First-principles data

Ni5Pd5Pt2 (C2/m) by r²SCAN -> atomic volume 13.4 Å³ per atom
La3Co2In3 (P-62m) by r²SCAN -> atomic volume 25.8 Å³ per atom
Cl6CsK2Pu (R3) by r²SCAN+rVV10 -> atomic volume 35.5 Å³ per atom
AcI6Li2Rb (R-3) by r²SCAN+rVV10 -> atomic volume 44.9 Å³ per atom
C18H10F8N2O2 (C2/c) by r²SCAN+rVV10 -> atomic volume 10.2 Å³ per atom
AuBaScSe3 (P21/m) by r²SCAN+rVV10 -> atomic volume 25.3 Å³ per atom
C9H13N5O3 (P-1) by r²SCAN+rVV10 -> atomic volume 8.5 Å³ per atom
SrCaS6 (C2) by r²SCAN -> atomic volume 23.8 Å³ per atom
Pd2PuSi2 (I4/mmm) by r²SCAN -> atomic volume 17.3 Å³ per atom
Ba2In2Sn7 (C2/m) by r²SCAN -> atomic volume 32.6 Å³ per atom
HfPbS4Tl2 (C2/c) by r²SCAN+rVV10 -> atomic volume 25.2 Å³ per atom [observed: volume = 25.19 Å³/atom (296 K, diffraction)]
PS3Zr3 (I4132) by r²SCAN -> atomic volume 20.2 Å³ per atom
C18H24MgN2O10 (P-1) by r²SCAN+rVV10 -> atomic volume 9.2 Å³ per atom
Ba3CeN6Th2 (C2/m) by r²SCAN -> atomic volume 19.5 Å³ per atom
CaI5RbZn (C2/c) by r²SCAN+rVV10 -> atomic volume 42.2 Å³ per atom
CuAu12Zn7 (R-3) by r²SCAN -> atomic volume 16.7 Å³ per atom